Computed values

## C16 Zr2Ni
PBEsol results
density of electronic states g(E) within roughly 0.4 eV on either side of the Fermi level: 1.105 states/eV per atom

## monoclinic ordered Hf0.5Zr0.5V5 [C2/m, #12]
PBEsol results
density of electronic states g(E) within roughly 0.4 eV on either side of the Fermi level: 1.615 states/eV per atom

## orthorhombic Ba3SrZnCd [Amm2, #38]
PBEsol results
density of electronic states g(E) within roughly 0.4 eV on either side of the Fermi level: 0.957 states/eV per atom
VRH shear modulus G: 11.28 GPa
modulus of elasticity (Hill average): 27.62 GPa
highest Γ-point phonon frequency of the simulation cell: 106.1 cm^-1
alloy formation enthalpy from the Cmmm parent compounds Ba4ZnCd and Sr4ZnCd: 0.278 meV/atom
VRH Poisson's ratio: 0.224

## monoclinic In6Sb3Te2Se [C2/m, #12]
r²SCAN+SOC results
density of electronic states g(E) within roughly 0.4 eV on either side of the Fermi level: 0.340 states/eV per atom

## B2 MgSc
r2SCAN results
density of electronic states g(E) within roughly 0.4 eV on either side of the Fermi level: 0.998 states/eV per atom
VRH shear modulus G: 33.05 GPa
modulus of elasticity (Hill average): 81.97 GPa
elastic constant C11: 70.18 GPa
elastic constant C12: 43.72 GPa
elastic constant C44: 59.94 GPa

## trigonal Ni9GaGe2 [P-3m1, #164]
PBEsol results
density of electronic states g(E) within roughly 0.4 eV on either side of the Fermi level: 0.898 states/eV per atom
electron spin polarization in an energy window around E_F: -8.25 %
VRH shear modulus G: 97.06 GPa
modulus of elasticity (Hill average): 253.1 GPa
highest Γ-point phonon frequency of the simulation cell: 299.1 cm^-1
maximum local spin moment: 0.083 μ_B

## cubic Ag3Co4Si4 [I-43m, #217]
WC results
density of electronic states g(E) within roughly 0.4 eV on either side of the Fermi level: 0.590 states/eV per atom

## tetragonal FePt4Ni4 [I4/mmm, #139]
BEEF-vdW results
density of electronic states g(E) within roughly 0.4 eV on either side of the Fermi level: 0.993 states/eV per atom
electron spin polarization in an energy window around E_F: -33.29 %
maximum local spin moment: 2.994 μ_B

## tetragonal NbPd2Al [P4/mmm, #123]
LDA results
density of electronic states g(E) within roughly 0.4 eV on either side of the Fermi level: 0.601 states/eV per atom

## monoclinic SbTe2Se3 [Pm, #6]
r²SCAN-L results
density of electronic states g(E) within roughly 0.4 eV on either side of the Fermi level: 0.450 states/eV per atom

## La6FeRuBi2 [R3m]
MS-B86bl results
remark: doubtful
density of electronic states g(E) within roughly 0.4 eV on either side of the Fermi level: 0.790 states/eV per atom

## orthorhombic K2PbBiSb [Ima2, #46]
vdW-DF2 results
density of electronic states g(E) within roughly 0.4 eV on either side of the Fermi level: 0.781 states/eV per atom
alloy formation enthalpy from the Ibam parent compounds K2PbSb2 and K2PbBi2: 0.755 meV/atom

## Zr8FeNiCo2 [P422]
WC results
density of electronic states g(E) within roughly 0.4 eV on either side of the Fermi level: 1.176 states/eV per atom

## TiIr3O8 [R-3]
PBEsol results
density of electronic states g(E) within roughly 0.4 eV on either side of the Fermi level: 0.447 states/eV per atom
VRH shear modulus G: 141.4 GPa
modulus of elasticity (Hill average): 367.6 GPa
elastic constant C11: 491.0 GPa
elastic constant C12: 189.6 GPa
elastic constant C13: 227.5 GPa

## tetragonal Ta4Nb4NiPd3 [I4mm, #107], under 1.5 GPa
HSE06 results
density of electronic states g(E) within roughly 0.4 eV on either side of the Fermi level: 0.616 states/eV per atom

## Ti5S2Se6Te2 [P3m1], +2% biaxial strain in the (0001) plane, other dimensions held
r²SCAN+rVV10 results
density of electronic states g(E) within roughly 0.4 eV on either side of the Fermi level: 0.399 states/eV per atom
total energy per atom referenced to zero strain: 7.387 meV/atom
average of the two in-plane principal stresses (tension taken as positive): 2.515 GPa

## η-Mn3N2, uniaxially strained by -2.4% along [001], zero transverse strain
HSE06 results
density of electronic states g(E) within roughly 0.4 eV on either side of the Fermi level: 0.152 states/eV per atom
maximum local spin moment: 3.873 μ_B
total energy per atom referenced to zero strain: 7.567 meV/atom
applied uniaxial stress (σ > 0 for tension): -9.121 GPa
experiment: unstrained Mn3N2 (I4/mmm): ordered moment = 3.4 μB (for Mn, 11 K, neutron powder diffraction)

## VB2 [P63/mmc]
AM05 results
density of electronic states g(E) within roughly 0.4 eV on either side of the Fermi level: 0.225 states/eV per atom

## NiAsSe [Pmn21]
LDA results
density of electronic states g(E) within roughly 0.4 eV on either side of the Fermi level: 0.483 states/eV per atom
highest Γ-point phonon frequency of the simulation cell: 276.1 cm^-1

## trigonal ordered SnS0.5Te1.5 [P-3m1, #164], constrained to the Mo2STe3 lattice
HSE06 results
density of electronic states g(E) within roughly 0.4 eV on either side of the Fermi level: 0.506 states/eV per atom

## tetragonal Ni7PdSi4 [I-42m, #121]
mBEEF results
density of electronic states g(E) within roughly 0.4 eV on either side of the Fermi level: 0.440 states/eV per atom

## orthorhombic Hf3ZrTi2Au3Cu3 [Cmm2, #35]
PBEsol results
remark: doubtful: it relaxed to a cell whose proportions differ from the given one's by over 8%
density of electronic states g(E) within roughly 0.4 eV on either side of the Fermi level: 0.548 states/eV per atom
VRH shear modulus G: 64.88 GPa
modulus of elasticity (Hill average): 169.8 GPa
highest Γ-point phonon frequency of the simulation cell: 253.6 cm^-1
alloy formation enthalpy from the P4mm parent compounds HfTiAuCu and HfZrAuCu: 8.909 meV/atom
VRH Poisson's ratio: 0.308

## Hf3Sc3Ru4Ga2 [I4/mmm]
r2SCAN results
density of electronic states g(E) within roughly 0.4 eV on either side of the Fermi level: 0.280 states/eV per atom
highest Γ-point phonon frequency of the simulation cell: 291.0 cm^-1
alloy formation enthalpy from the P4/mmm parent compounds Sc3Ru2Ga and Hf3Ru2Ga: -63.05 meV/atom

## Hf4Ta2Nb2SiGe3 [C2]
r2SCAN results
density of electronic states g(E) within roughly 0.4 eV on either side of the Fermi level: 0.445 states/eV per atom
highest Γ-point phonon frequency of the simulation cell: 356.4 cm^-1
alloy formation enthalpy from the Immm parent compounds Hf2TaNbGe2 and Hf2TaNbSi2: -0.38 meV/atom

## orthorhombic IrRuPt2O8 [Immm, #71]
r²SCAN-L results
remark: doubtful: the cells may be in different spin or electronic states, so their differences needn't come from the stated change
density of electronic states g(E) within roughly 0.4 eV on either side of the Fermi level: 0.476 states/eV per atom

## trigonal Mo2Ge [P-31m, #162]
MS-PBEl results
remark: doubtful: it relaxed to a cell whose proportions differ from the given one's by over 8%
density of electronic states g(E) within roughly 0.4 eV on either side of the Fermi level: 0.575 states/eV per atom

## monoclinic Nb5Rh [P2/m, #10]
HISS results
density of electronic states g(E) within roughly 0.4 eV on either side of the Fermi level: 0.627 states/eV per atom

## orthorhombic CrMo2Os6Si3 [Immm, #71], constrained to the CrMo2Fe6Si3 lattice
HSE06 results
density of electronic states g(E) within roughly 0.4 eV on either side of the Fermi level: 0.418 states/eV per atom
electron spin polarization in an energy window around E_F: 1.66 %
maximum local spin moment: 2.116 μ_B

## orthorhombic Rh5Sn [Cmmm, #65]
HISS results
density of electronic states g(E) within roughly 0.4 eV on either side of the Fermi level: 0.651 states/eV per atom

## monoclinic Mg3Pd6Ag2Au [C2/m, #12]
optB88-vdW results
density of electronic states g(E) within roughly 0.4 eV on either side of the Fermi level: 0.378 states/eV per atom

## monoclinic Sc2InS [C2/m, #12]
r2SCAN results
density of electronic states g(E) within roughly 0.4 eV on either side of the Fermi level: 0.469 states/eV per atom

## SrCdCu4O6 [Pmm2], +3.6% biaxial strain in the (001) plane, other dimensions held
HSE06 results
density of electronic states g(E) within roughly 0.4 eV on either side of the Fermi level: 0.232 states/eV per atom
total energy per atom referenced to zero strain: 28.76 meV/atom
average of the two in-plane principal stresses (tension taken as positive): 9.605 GPa